We ran the Bethe-Salpeter equation (on r²SCAN's bands, from G0W0's gap) on Ba2HfSbO6 in R3m (gap: G0W0) and found that its computed lowest dipole-allowed excitonic transition energy (using the G_0W_0 gap) is 3.41 eV.
When RaCO3 (radium carbonate) in R3m is calculated with r2SCAN, the static εr is 7.7.
We ran r²SCAN+rVV10 on KNa2BP2 in P21/c and found that its pressure derivative of the average refractive index (dn/dP) is 25.96 10⁻³ per GPa, its largest longitudinal-mode acousto-optic figure of merit is 45.88 10⁻¹⁵ s³/kg and its maximum n⁷p²/(ρv) for Brillouin scattering is 1222 10⁻⁹ m² s/kg.
We ran DD-r²SCANH with spin-orbit coupling on rhombohedral β-copper(I) thiocyanate and found that its computed VBM–CBM gap is 4.00 eV. In the lab, it shows a band gap of 3.6 eV (beta, hexagonal (rhombohedral), powder, UV-visible absorption).
When LuBi2O4Br in P4/mmm is calculated with r²SCAN+rVV10, the calculated density is 9.11 g/cc, the energy relative to competing phases is -59 meV atom⁻¹ and the energy of cohesion is 5.03 eV atom⁻¹.
We ran HSE06 on Hg2Si2O5 in C2 and found that its ε_inf is 2.87, its frequency of the softest optical mode at the Brillouin-zone center is 49 cm⁻¹ and its wavenumber of the highest vibrational mode at the Brillouin zone center with TO–LO splitting is 1162 cm⁻¹.
When KCO2(NO3) in Amm2 is calculated with PBEsol, the calculated density is 1.66 g/cc.
When ordered ZrSe1.5S0.5 in R-3m (gap: G0W0, wavelength: 1550, thickness: 500) is calculated with r²SCAN with independent particles and G0W0's gap, the ion-clamped dielectric constant within the independent-particle approximation (IPA) is 9.31.